{"compound": "PtAlPb", "space_group": "F4̄3m, No. 216", "method": "OFR2", "enthalpy of formation [eV atom⁻¹]": -0.41}
{"compound": "InGaI6", "space_group": "C2", "system": "on the lattice of InGaAt6", "method": "PET-MAD-S 1.6+D3(BJ) (machine-learned potential)", "wavenumber of the lowest-lying optical phonon at the Brillouin zone centre (negative if imaginary) [1/cm]": 43.31}
{"compound": "Y₃LiNiCuAl₃", "space_group": "P6̄, No. 174", "method": "PET-OMat-S (machine-learned potential)", "stiffness matrix element C44 [GPa]": 44.48, "ν_VRH": 0.312, "vL (polycrystal) [km s⁻¹]": 4.824, "transverse wave speed cT in a polycrystalline solid [km s⁻¹]": 2.521, "θD^el [K]": 311.9}
{"compound": "Ga4AlPAs4", "space_group": "R3m", "system": "-2.25% biaxial strain in the (0001) plane, other dimensions held", "method": "PET-OMat-S+D3(BJ) (machine-learned potential)", "remark": "without LO-TO splitting", "maximum zone-center phonon frequency (no LO-TO splitting) [1/cm]": 454}
{"compound": "PbAu2ZnGa", "space_group": "P3m1", "method": "BEEF-vdW", "calculated energy band gap [eV]": 0.00}
{"compound": "Mg₂Hg₂SeTe₃", "space_group": "P3m1, No. 156", "method": "rSCAN", "remark": "doubtful: the gap is so narrow that the bands may be crossed or inverted", "calculated direct gap Eg,dir [eV]": 0.124}
{"compound": "half-Heusler TaRuSb", "method": "r2SCAN", "lattice parameter a [Å]": 6.158, "calculated density [g/cm³]": 11.49, "average nearest-neighbor distance [Å]": 2.666, "observed": "a = 6.135 Å (experimental value quoted from Evers et al.)"}
{"compound": "MnCd₃Se₄", "space_group": "P4̄2m, No. 111", "method": "r2SCAN", "hole effective mass mh* harmonically averaged over directions [m_e]": 0.420, "maximum zone-centre vibrational frequency of the computational cell [1/cm]": 226.6, "highest spin magnetic moment among all atomic sites [μ_B]": 4.444}
{"compound": "cadmoselite (cadmium(II) selenide)", "system": "(101̄0) plane strained biaxially by +1%", "method": "LDA+SOC", "calculated energy band gap [eV]": 0.16, "observed": "unstrained CdSe (P63mc): band gap = 1.74 eV (300 K)"}
{"compound": "La₂SnSe", "space_group": "R3̄m, No. 166", "method": "PET-OMat-S (machine-learned potential)", "cell volume per atom [Å^3/atom]": 32.2}
{"compound": "4H-ZnS", "space_group": "P63mc", "method": "PBEsol", "cell volume per atom [Å^3/atom]": 19.2, "observed": "volume = 19.81 Å³/atom (4-layer polytype, diffraction)"}
{"compound": "Ti4AuSnC2", "space_group": "P-6m2", "method": "PBEsol", "calculated energy band gap [eV]": 0.00}